DFT results

- BaPbSe$_{2}$ (barium lead selenide) (P6$_{3}$/mmc), lattice fixed to that of BaCaSe$_{2}$: PBEsol (remark: without LO-TO splitting) maximum zone-center phonon frequency (no LO-TO splitting) 180 cm⁻¹
- intermetallic TiRhAg$_{2}$ (I4/mmm), pressure: 4.5 GPa: MACE-MPA-0 (machine-learned potential) lowest optical-branch frequency at the BZ center (negative for an imaginary mode) 116.0 cm⁻¹
- Al$_{5}$N$_{2}$P$_{3}$ (R3m): PET-MAD-S 1.6 (machine-learned potential) elastic stiffness c44 55.59 GPa, Voigt-Reuss-Hill Poisson ratio ν$_{VRH}$ 0.262, H$_{V}$ (empirical estimate) 8.970 GPa, longitudinal sound speed in the polycrystalline material 8.349 km/s, transverse elastic wave velocity in the polycrystal 4.740 km/s, θ$_{D}$ from elastic constants 621.8 K
- C15 ZrCo$_{2}$ (Fd$\bar{3}$m): HISS computed energy band gap 0.0 eV
- Al$_{2}$O$_{3}$ (aluminum oxide) (R$\bar{3}$): SCAN+rVV10 computed direct gap E$_{g}$,dir 6.936 eV [lab value: Al2O3 (α (sapphire), R-3c): band gap = 8.8 eV]
- rutile GeO$_{2}$, [001], [100] shear strain component = +1.8%: DSH (remark: doubtful: the cell may not be fully relaxed) computed energy band gap 5.1 eV [lab value: unstrained GeO2 (rutile, P42/mnm): band gap = 4.6 eV (single crystal, spectroscopic ellipsometry)]
- ordered ZnIn$_{0.5}$Al$_{1.5}$O$_{4}$ (R$\bar{3}$m): PET-OMat-S (machine-learned potential) bulk modulus B$_{0}$ 166 GPa
- CsBrF$_{2}$ (Pnnm), (010)-plane biaxial strain: +1.5%, cell clamped out of plane: GW (G0W0 from HSE06) computed energy band gap 8.1 eV
- SrPdSb (P-6m2), +1% uniaxial strain along [1-100]: LDA average volume per atom 25 Å3/atom
- intermetallic ScIn$_{2}$Al (P4/mmm): PBEsol (remark: doubtful) mean carrier speed at the Fermi energy 5.724 10⁵ m/s
- NaInH$_{4}$ (sodium indium hydride) (Cmcm): PET-MAD-S 1.6+D3(BJ) (machine-learned potential) lowest optical-branch frequency at the BZ center (negative for an imaginary mode) 27.19 cm⁻¹
- Ba$_{2}$ZrTaO$_{6}$ (barium zirconium tantalum oxide) (Fm$\bar{3}$m): r²SCAN D$_{calc}$ 7.475 g/cm^3, mean distance to the closest neighbouring atom 2.216 angstrom, lattice constant a 8.297 angstrom, avg. NN distance at the Zr site (6 neighbors) 2.125 angstrom
- Ni2Ga2Si (P-3m1): LDA average volume per atom 13 Å3/atom
- HfTaB$_{4}$ (hafnium tantalum boride) (P6/mmm): mBEEF heat of formation -0.8 eV/atom
- Hf$_{3}$CO$_{2}$ (Immm), (001) plane strained biaxially by +1%: vdW-DF-cx electronic density of states near the Fermi level (within about 0.2 eV) 0.317 states/eV per atom
- CsRbInBr5 (Pmmm): r²SCAN heat of formation -1.7 eV/atom